compound & symmetry & case & method & volume [Å³ per atom] & measured \\
\hline
α-tin monosulfide & - & +1.2% biaxial strain in the (100) plane & rVV10 & 26.3 & unstrained SnS (Pnma): volume = 24.54 Å³/atom (diffraction) \\
SnPbSe2 & R-3m & -3.6% biaxial strain in the (10-10) plane & GGA-PBE & 27.6 & - \\